Calculated properties

| Compound | Space group | Case | experiment | Functional | Volume per atom [A^3/atom] |
|---|---|---|---|---|---|
| Ra3Ba2Ge3 | I4cm | - | - | r2SCAN | 40.2 |
| Ca3Sb2Te2S4 | R-3m | - | - | r²SCAN+rVV10 | 26.2 |
| Ti(SeO3)2 | P-3 | - | Ti(SeO3)2 (P21/c): volume = 13.75 Å³/atom (diffraction) | r2SCAN | 14.8 |
| Zr2N2ICl | R-3m | - | - | r²SCAN+rVV10 | 19.1 |
| LaPdSb2 | P4/nmm | - | - | r²SCAN+rVV10 | 25.6 |
| La2DyAl | I4/mmm | no spin | - | r2SCAN | 29.5 |
| ThAu2N | Cmcm | - | - | r2SCAN | 20.1 |
| Na5SbS4Cl2 | Amm2 | - | - | r²SCAN+rVV10 | 25.2 |
| KCrSe2 | R-3m | - | - | r2SCAN | 23.5 |
| Pb2GeBr6 | P31m | - | - | r²SCAN+rVV10 | 31.1 |
| hexagonal lithium iodate | - | - | volume = 13.44 Å³/atom (diffraction) | r2SCAN | 13.3 |
| NaLiGa2Te4 | C2/c | - | - | r²SCAN+rVV10 | 29.9 |